Computed values

According to DFT (r2SCAN), Zr3Ir6Fe2Co [C2/m] (remark: doubtful: the cell isn't fully relaxed) has a lowest zone-centre optic mode frequency (negative when imaginary) of -199.2 cm-1.
According to DFT-PBEsol, tetragonal Cd$_2$P$_4$SiSn [I$\bar{4}$, no. 82] has a lowest zone-centre optic mode frequency (negative when imaginary) of 59.58 cm-1.
At the DFT-PBEsol level, orthorhombic Lu$_3$O$_4$S$_3$Sc [Amm2, no. 38] shows a total (electronic + ionic) dielectric constant of 21.
According to PET-OMat-S+D3(BJ) (machine-learned potential), monoclinic Hf$_2$S$_3$Se$_5$Sn$_2$ [Cm, no. 8] has a heat of formation of -1.0 eV atom⁻¹.
According to DFT-PBEsol, cubic Au-Sn compound AuSn [Pm$\bar{3}$m, no. 221] has a cell volume per atom of 21 Å³/atom. Experimentally, AuSn (P63/mmc) has a volume of 22.35 Å³/atom (diffraction).
At the hybrid DFT (HSE06) level, orthorhombic Re-Ir compound ReIr$_5$ [Cmmm, no. 65] (under biaxial strain of +1.5% in the (001) plane) shows a cell volume per atom of 14 Å³/atom.
At the r²SCAN+D3(BJ) level, orthorhombic ClF$_3$ (chlorine trifluoride) [Cmc2$_1$, no. 36] (remark: doubtful: it relaxed to a cell whose proportions differ from the given one's by over 8%; without LO-TO splitting) shows a highest-frequency Γ mode without LO–TO splitting of 753 cm-1.
According to hybrid DFT (HSE06), tetragonal FeP (iron monophosphide) [I4$_1$md, no. 109] has a calculated band gap E$_g$ of 0.0 eV.
At the PET-OMat-S (machine-learned potential) level, orthorhombic AsBi$_2$Sb$_5$Ti$_4$ [Amm2, no. 38] (under biaxial strain of -2.4% in the (010) plane) shows a lowest zone-centre optic mode frequency (negative when imaginary) of 65.30 cm-1.
According to DFT-PBEsol, Hf2V3NbN6 [P-6m2] (remark: without LO-TO splitting) has a highest-frequency Γ mode without LO–TO splitting of 686 cm-1.
According to DFT (r2SCAN), trigonal In$_6$P$_5$Sb [P3m1, no. 156] has a cell volume per atom of 27 Å³/atom.
At the DFT (r2SCAN) level, rhombohedral Al$_4$As$_4$InSb [R3m, no. 160] (under biaxial strain of +1% in the (11$\bar{2}$0) plane) shows a lowest zone-centre optic mode frequency (negative when imaginary) of 40.07 cm-1.